zinc-blende CoO in F4̄3m, no. 216 by HSE06, on the structure from r2SCAN+U -> high-frequency dielectric constant (HSE06) 4.45 [measured: CoO (rocksalt, paramagnetic, Fm-3m): electronic permittivity = 5 (single crystal, 300 K, infrared reflectivity fit up to 2000 cm-1)]
SnAs₄O₁₂ in Pbcn, no. 60 by HSE06, on the structure from r2SCAN -> high-frequency dielectric constant (HSE06) 3.00
tetragonal MoBaO₄ by HSE06, on the structure from r2SCAN -> high-frequency dielectric constant (HSE06) 3.27
HgP in R3̄m, no. 166 by HSE06, on the structure from r2SCANh -> high-frequency dielectric constant (HSE06) 22.36
ordered Mg₀.₈₇₅Cd₀.₀₆₂₅Zn₀.₀₆₂₅O in P4/mmm, no. 123 by HSE06, on the structure from r2SCANh -> high-frequency dielectric constant (HSE06) 3.16
ordered Sr₀.₅Ca₀.₅O₂ in C2, no. 5 by HSE06, on the structure from r2SCAN -> high-frequency dielectric constant (HSE06) 2.94
CdAg₂O₄ in I4₁/amd, no. 141 by HSE06, on the structure from r2SCANh -> high-frequency dielectric constant (HSE06) 5.67
α-BaHfP₂O₈ by HSE06, on the structure from r2SCAN -> high-frequency dielectric constant (HSE06) 2.72